{"compound": "SiSn", "space_group": "Cm, No. 8", "method": "DFT (r2SCAN)", "mean atomic volume [Å3/atom]": 26.8}
{"compound": "indium", "space_group": "Pm-3m, No. 221", "method": "revPBE", "mean atomic volume [Å3/atom]": 30.7, "observed": "In (I4/mmm): volume 26.14 Å³/atom (diffraction)"}
{"compound": "HgIn2Te4", "space_group": "I-4", "method": "PET-MAD-S 1.6 (machine-learned potential)", "mean atomic volume [Å3/atom]": 36.2, "observed": "volume 33.81 Å³/atom (diffraction)"}
{"compound": "Sr2Pd4As2SbP", "space_group": "P4mm, No. 99", "system": "+0.8% isotropic strain within the (100) plane", "method": "DFT (PBEsol)", "mean atomic volume [Å3/atom]": 20.4}
{"compound": "Ba2TiSnO6", "space_group": "P4/mmm, No. 123", "method": "DFT (LDA)", "mean atomic volume [Å3/atom]": 13.1}
{"compound": "Zn5Se2Te3", "space_group": "R3m, No. 160", "system": "-1% isotropic strain within the (10-10) plane", "method": "SevenNet-0+D3(BJ) (machine-learned potential)", "mean atomic volume [Å3/atom]": 25.7}
{"compound": "TiTaCu6", "space_group": "Pmm2, No. 25", "method": "PET-OMAD-S (machine-learned potential)", "mean atomic volume [Å3/atom]": 12.7}
{"compound": "Ga2BAs3", "space_group": "P3m1", "method": "DFT (r2SCAN)", "mean atomic volume [Å3/atom]": 19.7}
{"compound": "HgZnS2", "space_group": "P3m1, No. 156", "system": "P3m1 chemical order, 38% hetero-pairs", "method": "PET-OMat-S (machine-learned potential)", "mean atomic volume [Å3/atom]": 23.4}
{"compound": "Ge3Si", "space_group": "P3m1, No. 156", "method": "SCAN", "mean atomic volume [Å3/atom]": 22.0}
{"compound": "monoclinic lanthanum tantalate", "system": "uniaxial strain ∥ [100]: -1.5%", "method": "PET-OMat-S (machine-learned potential)", "mean atomic volume [Å3/atom]": 13.8, "observed": "unstrained LaTaO4 (P21/c): volume 13.58 Å³/atom (diffraction)"}
{"compound": "Tl5Ga3", "space_group": "C2/m, No. 12", "method": "DFT (PBEsol)", "mean atomic volume [Å3/atom]": 24.9}
{"compound": "α-cristobalite SiO2", "space_group": "P41212", "method": "SevenNet-l3i5 (machine-learned potential)", "mean atomic volume [Å3/atom]": 15.4, "observed": "volume 14.27 Å³/atom (diffraction)"}
{"compound": "SnSi3CGe3", "space_group": "Cm, No. 8", "system": "uniaxial strain ∥ [100]: +2%", "method": "GFN1-xTB (tight binding)", "mean atomic volume [Å3/atom]": 20.3}
{"compound": "PtNiTe2", "space_group": "R3m, No. 160", "system": "+0.5% isotropic strain within the (0001) plane", "method": "PBE+D3(BJ)", "mean atomic volume [Å3/atom]": 20.7}
{"compound": "MgZnO2", "space_group": "P3m1", "method": "SevenNet-0 (machine-learned potential)", "mean atomic volume [Å3/atom]": 12.3}